DFT results

PBE predicts that a (001) slab of trirutile Ta2MgO6 (film thickness 18.4 Å) has an electron affinity (EA) of 4.74 eV. vdW-DF-cx gives a (11-20) slab of AlNb4TiC2 (space group P-6m2, no. 187) (film thickness 7.7 Å) (remark: doubtful: it includes the strain energy of another functional's geometry) a surface energy γ of 2.99 J/m^2. PBEsol predicts that a (001) slab of ordered FeGe0.5Si0.5 (space group P21, no. 4) (film thickness 4.5 Å) has a net spin moment of 0.87 μ_B/atom. PBEsol gives BaSi2 (space group P6/mmm, no. 191) a cell length a of 4.102 Å and a unit-cell parameter c of 5.007 Å. As measured, it has a = 4.39, c = 4.83 Å (diffraction).